Computed values

crystal; space group; method; remark; result; measured
Gd3FeO6; Cmc21; DFT-HSE06; -; calculated direct band gap 4.48 eV; -
thortveitite-type Mg2As2O7; C2/m; DFT-HSE06; -; calculated direct band gap 5.52 eV; -
Sr4Se3; Pm-3m, no. 221; DFT-r2SCAN; -; calculated direct band gap 0.87 eV; -
LaGaTe2; P21/m, no. 11; r2SCAN+rVV10; -; calculated direct band gap 1.31 eV; -
CdSiN2; Pna21, no. 33; DFT-HSE06; -; calculated direct band gap 3.41 eV; -
Bi2TeO6; P21/c, no. 14; r2SCANh; -; "calculated direct band gap 3.12 eV; calculated band-gap energy (incl. SOC) 3.02 eV; ρ 9.01 g/cm3"; -
Ba2YGaTe5; Cmc21; DFT-HSE06; -; calculated direct band gap 1.08 eV; band gap = 1.08 eV (powder, diffuse reflectance)
PbIn2O5; Cmcm, no. 63; DFT-HSE06; -; calculated direct band gap 1.73 eV; -
Y4NiMnCr2O12; P-1, no. 2; DFT-HSE06; -; "calculated direct band gap 2.89 eV; calculated band-gap energy (incl. SOC) 2.63 eV"; -
TlBiO3; R3c, no. 161; DFT-HSE06; -; calculated direct band gap 2.78 eV; -
NdTm3S6; P21/m, no. 11; DFT-HSE06; 4f levels left out; "calculated direct band gap 1.79 eV; calculated band-gap energy (incl. SOC) 1.77 eV"; -
BeAl2Te4; I-4, no. 82; DFT-HSE06; -; calculated direct band gap 2.53 eV; -
YCuSeS; P3m1, no. 156; DFT-HSE06; -; "calculated direct band gap 2.85 eV; calculated band-gap energy (incl. SOC) 2.25 eV; ρ 4.94 g/cm3; decomposition energy (negative if stable) -4 meV/atom"; -
Sr2In2O5; Pbcm, no. 57; DFT-HSE06; -; calculated direct band gap 3.15 eV; -
ordered MgTe0.25Se0.75; Pmn21, no. 31; DFT-HSE06; -; calculated direct band gap 3.49 eV; -
LuRhO3; Pnma; DFT-HSE06; -; "calculated direct band gap 2.77 eV; calculated band-gap energy (incl. SOC) 2.71 eV"; band gap = 2.2 eV (perovskite, approximate), band gap = 2.2 eV (perovskite, approximate value)
Ba8Bi4H2O; I4/mmm, no. 139; DFT-HSE06; -; "calculated direct band gap 1.07 eV; ρ 6.13 g/cm3; decomposition energy (negative if stable) 6 meV/atom"; -
CuScSe2; C2/m, no. 12; DFT-HSE06; -; calculated direct band gap 1.61 eV; -
Th2(CN2)N2; P-3m1; DFT-HSE06; -; "calculated direct band gap 3.14 eV; calculated band-gap energy (incl. SOC) 3.08 eV"; -
PbLa3O6; R-3, no. 148; DFT-HSE06; -; "calculated direct band gap 3.28 eV; calculated band-gap energy (incl. SOC) 3.12 eV; ρ 6.69 g/cm3; decomposition energy (negative if stable) 41 meV/atom"; -
orthorhombic distrontium silicate; -; DFT-r2SCAN; -; calculated direct band gap 5.33 eV; -
ordered ZrSe1.5S1.5; Pm, no. 6; DFT-HSE06; -; calculated direct band gap 1.34 eV; -
CuInSnS4; Imma, no. 74; DFT-HSE06; -; calculated direct band gap 1.49 eV; CuInSnS4 (I-4): band gap = 1.4 eV (nanostructure, UV-vis absorption)
Th2S3-type dititanium trioxide; -; DFT-HSE06; -; calculated direct band gap 0.96 eV; -
Cd3Ti2O7; Cmc21; DFT-r2SCAN; -; calculated direct band gap 2.63 eV; -
WO3; P4/nmm; DFT-HSE06; -; "calculated direct band gap 1.76 eV; ρ 6.94 g/cm3; decomposition energy (negative if stable) 8 meV/atom"; WO3 (P21/c): smallest direct gap = 3.5 eV (direct optical gap, photoelectrochemical), density = 7.13 g/cm³
Ga5As3Te2Se; Pmm2, no. 25; r2SCAN+rVV10; -; calculated direct band gap 0.83 eV; -
HgCdSeS; R3m, no. 160; DFT-HSE06; -; calculated direct band gap 0.66 eV; -
PbZrO4; P2/c, no. 13; DFT-HSE06; -; "calculated direct band gap 3.45 eV; calculated band-gap energy (incl. SOC) 3.31 eV"; -
Zr3O3N2; Cmcm, no. 63; HSE06+D3; -; "calculated direct band gap 4.53 eV; ρ 5.18 g/cm3"; -
Na3Zn2SbO6; C2/m, no. 12; DFT-HSE06; -; "calculated direct band gap 4.13 eV; ρ 5.18 g/cm3; decomposition energy (negative if stable) -4 meV/atom"; -
KAsO3; P212121; HSE06+D3; -; "calculated direct band gap 5.61 eV; ρ 3.18 g/cm3; decomposition energy (negative if stable) 15 meV/atom"; -